- Ag₄Al in R3̄m, no. 166: PBEsol mean atomic volume 16.4 Å³ per atom
- N₂NbZr in P6̄m2, no. 187, (112̄0) facet, 9.2 Å film: PBE average nearest-neighbour interatomic distance 2.149 Å, film thickness measured between the outermost atomic centers 7.717 Å, shortest nearest-neighbor distance 2.026 Å
- InB2Al3N6 in P1: LDA (remark: doubtful: the cells may differ in a second way, such as a distortion that only some of them made, so their differences needn't come from the stated change) m_e* 1.02 m_e
- Al₅Ga₄In₃Se₁₀Te₂, two-dimensional (2D) nanosheet: PBE+D4 (remark: doubtful) EA 3.82 eV
- Al₄GaP₅ in R3m, no. 160, (112̄0) facet, 7.7 Å film: LDA (remark: doubtful: it includes the strain energy of another functional's geometry) surface energy 1.06 J/m2
- As₆GaIn₅ in Cm, no. 8, (010) facet, 13.0 Å film: r2SCAN (remark: doubtful: it includes the strain energy of another functional's geometry) surface energy 0.58 J/m2
- CuHg3S4 in Pmm2: PBE (remark: doubtful: it includes the strain energy of another functional's geometry) formation energy -0.10 eV atom⁻¹
- Ge₇Si₅ in P1, no. 1, Sb_{Ge} center (next to 3 Ge and 1 Si), 1 in 21: PBEsol calculated widest gap in the density of states around E_F 0.440 eV, calculated ε(lowest unoccupied) − ε(highest occupied) 0.000 eV
- NW in P6₃mc, no. 186, (101̄0) facet, 5.0 Å film: PBEsol work function 5.01 eV; vs measured: NW (phase not stated): work function = 5 eV
- NbSi₄Ti in Amm2, no. 38: PBEsol mean atomic volume 14.3 Å³ per atom
- GeHfO₆Zn₂ in R3, no. 146, Nb_{Ge} center, 1 in 4: PBE net magnetic moment of the simulation cell (spin only) 0.926 μB, maximum local spin moment 0.398 μB
- Al₃Co₆Ni₂Ta in Pmm2, no. 25: MACE-MPA-0 (machine-learned potential) formation energy -0.26 eV atom⁻¹
- CsK₃ in Fm3̄m, no. 225: SCAN calculated band-gap energy 0.00 eV
- F₄NaY, (112̄0)-cut slab, about 8 Å thick ({110} on the underlying cubic axes): LDA unit-cell parameter a 6.464 Å, unit-cell parameter b 6.620 Å, average nearest-neighbour interatomic distance 2.164 Å, vertical height h between the lowest and highest atoms 5.889 Å
- In₂SeTe in P4/mmm, no. 123, (110) facet, 12.2 Å film: AM05 work function 4.45 eV
- Br₆Mg₂Sn in C2/m, no. 12, two-dimensional (2D) nanosheet, 2 layers: PBE+D3(BJ) cleavage energy 0.20 J/m2
- S₄Se₃Sn₂TeZr₂, two-dimensional (2D) nanosheet: MACE-MPA-0 (machine-learned potential) formation energy -0.82 eV atom⁻¹
- Mo₂W in Fmmm, no. 69, (001) facet, 6.6 Å film: PBE (remark: doubtful: it includes the strain energy of another functional's geometry) surface energy 2.91 J/m2
- Al2InGa3Sb6 in Cm: PBEsol (remark: without LO-TO splitting) highest optical phonon frequency at Γ 312 1/cm
- Ba₂CuHgO₄ in P4/mmm, no. 123, Bi_{Cu} center, 1 in 4: LDA unit-cell parameter a 3.941 Å, c lattice constant 9.078 Å, ⟨d_NN⟩ (dopant site, 4-fold coordination) 2.138 Å, change in average atomic volume 3.565 %
- CGe₇ in C2/m, no. 12, Cᵢ[0] center, 32-atom cell, C-rich: LDA (remark: doubtful: it includes the strain energy of another functional's geometry) ΔE_f 2.55 eV
- CaSb2 in P21/m: PBEsol unit-cell parameter a 4.594 Å, unit-cell parameter b 4.237 Å, c lattice constant 8.665 Å; vs measured: a = 4.741, b = 4.182, c = 9.073 Å (monoclinic CaSb2 type, powder XRD, on the paper's own axes)
- chalcopyrite AgGaS₂, (110) facet, 6.0 Å film: HSE06@PBE calculated direct gap E_g,dir 2.841 eV; vs measured: bulk AgGaS2 (I-42d): band gap = 2.73 eV
- CTaV in P3m1, no. 156, (112̄0) facet, 7.5 Å film: PBEsol electronic DOS in a window of about ±0.2 eV centered on the Fermi energy 0.771 states/eV per atom
- AsGa in I4̄m2, no. 119, Asᵢ[0] center, under -3% of biaxial strain in the (001) plane, 32-atom cell, As-rich: r2SCAN (remark: doubtful: it includes the strain energy of another functional's geometry) ΔE_f 4.36 eV
- STeTi in P3m1, no. 156, two-dimensional (2D) nanosheet, 2 layers: PBEsol (remark: doubtful) electronic DOS in a window of about ±0.2 eV centered on the Fermi energy 0.406 states/eV per atom
- Al₂Cu in P3̄m1, no. 164, (101̄0) facet, 10.0 Å film: PBEsol work function 4.08 eV
- HfSi₄Zr in Pmma, no. 51, (100) facet, 7.3 Å film: PET-MAD-S 1.6 (machine-learned potential) surface energy 1.73 J/m2
- Ag₆AuPd in P4/mmm, no. 123, Pd_{Au}[0] center, 32-atom cell: r2SCAN electronic DOS in a window of about ±0.4 eV centered on the Fermi energy 0.248 states/eV per atom
- Al₄As₂PSb in R3m, no. 160, Te_{Sb} center, 1 in 4: PBE (remark: doubtful: it includes the strain energy of another functional's geometry) ΔE_sub 0.14 eV
- face-centered tetragonal In, (110) facet, 9.7 Å film: PBE average nearest-neighbour interatomic distance 3.346 Å, film thickness measured between the outermost atomic centers 7.300 Å
- I₂Mg, two-dimensional (2D) nanosheet: TPSS ionisation energy 6.55 eV